Calculated properties

monoclinic W<sub>7</sub>Ru [C2/m] by HISS => V/N 15.4 Å³ per atom
trigonal TaMo<sub>2</sub>S<sub>2</sub>Se<sub>4</sub> [P3m1] by rVV10 => formation energy -0.60 eV atom⁻¹
monoclinic MgZnSeTe [Cc] by PET-MAD-S 1.6 (machine-learned potential) => V/N 27.6 Å³ per atom
tetragonal HfZrO<sub>4</sub> [P-4m2], 1 + 1 superlattice by HSE06 => theoretical band gap 5.96 eV
tetragonal WMn<sub>2</sub>Pt [P4/mmm] by WC => magnetic moment per atom 0.46 μB per atom
corderoite (Hg3S2Cl2) [I213] by r2SCAN => V/N 26.5 Å³ per atom; vs experiment: volume 25.52 Å³/atom (diffraction)
orthorhombic MgLaNO [Pmc2<sub>1</sub>] by r2SCAN => wavenumber of the lowest-lying optical phonon at the Brillouin zone centre (negative if imaginary) 88.61 cm-1
orthorhombic V<sub>5</sub>Si [Cmmm], at 3 GPa by PBEsol => D(E) averaged from about 0.2 eV below to about 0.2 eV above E<sub>F</sub> 0.951 states/eV per atom
2H-WTe<sub>2</sub> by r²SCAN+rVV10 => highest zone-center phonon frequency of the computed cell 247.1 cm-1
Pd4Mo [R-3m] by MACE-MPA-0 (machine-learned potential) => V/N 15.7 Å³ per atom
Ni2In-type Mg<sub>2</sub>Sn by r²SCAN+rVV10 => V/N 23.4 Å³ per atom; vs experiment: Mg2Sn (Fm-3m): volume 25.73 Å³/atom (diffraction)
cubic Co<sub>6</sub>In<sub>2</sub>CN [Fm-3m] by r²SCAN+rVV10 (remark: doubtful: the cells may be in different spin or electronic states, so their differences needn't come from the stated change) => ΔH<sub>mix</sub> relative to Co<sub>3</sub>InN (Pm-3m) and Co<sub>3</sub>InC (Pm-3m) -31.37 meV atom⁻¹
cubic MnCo<sub>2</sub> [Fd-3m] by MS0 => formation energy -0.07 eV atom⁻¹
hexagonal Hf<sub>2</sub>CSb [P6<sub>3</sub>/mmc] by SevenNet-l3i5 (machine-learned potential) (remark: doubtful: it relaxed to a cell whose proportions differ from the given one's by over 8%) => wavenumber of the lowest-lying optical phonon at the Brillouin zone centre (negative if imaginary) 34.52 cm-1
orthorhombic CaTi<sub>2</sub>O<sub>4</sub> [Cmcm] by GFN1-xTB (tight binding) => V/N 7.5 Å³ per atom; vs experiment: volume 10.87 Å³/atom (diffraction)
monoclinic SnSi<sub>3</sub>Ge<sub>4</sub> [Pm] by HSE06 => V/N 23.1 Å³ per atom
tetragonal MnPtO<sub>4</sub> [I4<sub>1</sub>md] by TASK => D(E) averaged from about 0.4 eV below to about 0.4 eV above E<sub>F</sub> 0.281 states/eV per atom, max. atomic spin moment m<sub>s</sub> 3.023 μ_B
tetragonal LiBa<sub>4</sub>AuC<sub>2</sub>O<sub>10</sub> [I-42m] by PBEsol => elastic modulus C<sub>13</sub> 45.04 GPa, elastic modulus C<sub>33</sub> 111.0 GPa, elastic modulus C<sub>44</sub> 23.80 GPa, Poisson's ratio from the Hill-averaged bulk and shear moduli 0.305, isotropic aggregate V<sub>P</sub> 4.401 km s⁻¹, polycrystalline shear wave velocity 2.333 km s⁻¹
rhombohedral In<sub>4</sub>BP<sub>5</sub> [R3m] by HSE06 (remark: doubtful) => theoretical band gap 0.37 eV
tetragonal Ba<sub>2</sub>HfSe<sub>4</sub> [I4/mmm], +1.5% biaxial strain in the (001) plane by PBEsol+D3(BJ) => V/N 29.8 Å³ per atom
tetragonal Pb<sub>2</sub>SnGeAs<sub>4</sub> [I-4] by TM (remark: doubtful: it relaxed to a cell whose proportions differ from the given one's by over 8%) => formation energy 0.09 eV atom⁻¹
tetragonal ScZrRuCu [P4mm] by PBEsol => electrical resistivity at 300 K 26.8 μΩ-cm
monoclinic Cd<sub>4</sub>ZnSTe<sub>4</sub> [Cm] by LDA (remark: doubtful: it includes the strain energy of another functional's geometry) => formation energy -0.40 eV atom⁻¹
monoclinic RbScZnBr<sub>4</sub>Cl<sub>2</sub> [C2] by PBEsol => theoretical band gap 3.00 eV
Cs2CaI4 [I4/mmm] by r2SCAN => V/N 51.8 Å³ per atom
CdB2PbO6 [R-3] by HSE06 (remark: without LO-TO splitting) => ω<sub>max</sub>(Γ) 1243 cm-1
SiGe9 [I-4m2] by PBEsol (remark: doubtful: the gap is so narrow that the bands may be inverted) => hole effective mass (harmonic mean over directions) 0.037 mₑ
cubic MgCdAl<sub>4</sub>O<sub>8</sub> [F-43m] by PBEsol+D4 (remark: doubtful) => hole effective mass (harmonic mean over directions) 1.076 mₑ
monoclinic Na<sub>2</sub>LaScSeS<sub>3</sub> [Pm] by PBEsol (remark: without LO-TO splitting) => ω<sub>max</sub>(Γ) 274 cm-1
rhombohedral NaMoCl<sub>6</sub> [R-3], +3% uniaxial strain along [0001] by r²SCAN+SOC => D(E) averaged from about 0.2 eV below to about 0.2 eV above E<sub>F</sub> 0.579 states/eV per atom, max. atomic spin moment m<sub>s</sub> 0.941 μ_B, largest single-atom μ<sub>orb</sub> (magnitude) 0.193 μ_B
cubic KRhO<sub>2</sub> [Fd-3m] by TPSS (remark: doubtful: it includes the strain energy of another functional's geometry) => formation energy -1.04 eV atom⁻¹
monoclinic LiLu<sub>2</sub>RuO<sub>6</sub> [P2<sub>1</sub>/c], -0.8% uniaxial strain along [010] by r2SCAN => wavenumber of the lowest-lying optical phonon at the Brillouin zone centre (negative if imaginary) 59.34 cm-1